First-principles data

compound	symmetry	system	theory	work function [eV]	expt.
rhombohedral N2TiZr(10-10)	R-3m	4.5 Å thick layer	GGA-PBEsol	3.95	-
orthorhombic PtSn4(001)	Ccce	12.8 Å thick layer	GGA-PBE	4.23	PtSn4 (orthorhombic PtSn4, Ccce): work function 4.7 eV (film, (010) face, photoemission secondary electron cut-off)
ZrTaNb2N4	P3m1	(11-20) surface, 7.5 Å film	GGA-PBEsol	3.95	-
AuCuSb2	-	(10-10)-oriented slab, thickness of about 11 Å, with substitution of the outermost Sb by Ag	DFT-LDA	4.89	-
Au5CuSn6	P-3m1	(10-10) surface, 11.2 Å film	r²SCAN	4.46	-
PdAs2	C2/c	(001) surface, 13.3 Å film	HSE	4.65	-
NiAs-type PtSn(10-10)	-	7.1 Å thick layer	r²SCAN	4.46	-
L10 FeNi(110)	P4/mmm	10.5 Å thick layer	GGA-PBEsol	4.73	-